Crystal, Space group, System, Theory, Remark, Result, measured
TaMo3Se7Te, P3m1, at 1.5 GPa, rVV10, -, electronic DOS in a window of about ±0.4 eV centered on the Fermi energy 0.259 states/eV per atom, -
SrMo2Si2C, P4/mmm, +3.6% shear strain between [100] and [001], SCAN, -, electronic DOS in a window of about ±0.2 eV centered on the Fermi energy 0.403 states/eV per atom, -
orthorhombic TiMo2Al9, Fmmm, -, HSE06, -, electronic DOS in a window of about ±0.4 eV centered on the Fermi energy 0.257 states/eV per atom, -
trigonal Rh2In2Sn, P-3m1, +1.5% equibiaxial strain in (0001), HSEsol, -, average volume per atom 18.8 Å³/atom, -
rhombohedral TiVMo2O6, R3, +1.2% equibiaxial strain in (0001), r²SCAN+D3(BJ)-ATM, doubtful, average volume per atom 10.8 Å³/atom, -
monoclinic KLiSnS2, C2/m, P = 1 GPa, HSE06, without LO-TO splitting, ω_max(Γ) 468 1/cm, -
L21 FeCo2Ge, -, "ε_[110] = +1.2%, uniaxial", WC, -, net magnetization 1.36 μB/atom, "unstrained FeCo2Ge (Fm-3m): saturation moment per atom = 1.525 μB (polycrystal, magnetometry)"
tetragonal ZrSi2, I4/mmm, -, r2SCAN, -, product of resistivity and electron mean free path in the ab plane 7.493 10⁻¹⁶ Ω m²; ρ0 × λ (∥ c) 8.194 10⁻¹⁶ Ω m²; ΔE (vs. Cmcm phase) 319.3 meV atom⁻¹, -
tetragonal CaAgGeSi2, I4mm, -, vdW-DF3-opt2, -, average volume per atom 19.6 Å³/atom, -
rhombohedral ScAlO3, R-3, -, r2SCAN, -, enthalpy of formation -3.52 eV atom⁻¹, -
MnGa4, Im-3m, -, HSE06, -, net magnetization 0.00 μB/atom, -
tetragonal Sr3PtO4, I4/mmm, lattice parameters set to Ba3PtO4 values, LDA, -, computed lowest direct bandgap 2.027 eV, -
rhombohedral BaMg2As2O8, R-3, P = 6 GPa, SevenNet-l3i5 (machine-learned potential), -, average volume per atom 12.4 Å³/atom, -
cubic MgHfIrAl, F-43m, -, PBEsol, -, static k value 35.2, -
monoclinic Hg2Te2Se3S, Cm, -, PET-OMat-S+D3(BJ) (machine-learned potential), -, average volume per atom 26.2 Å³/atom, -
monoclinic Na2Hf2O5, C2/m, "ε_[100] = +0.75%, uniaxial", PBEsol, -, average volume per atom 16.6 Å³/atom, -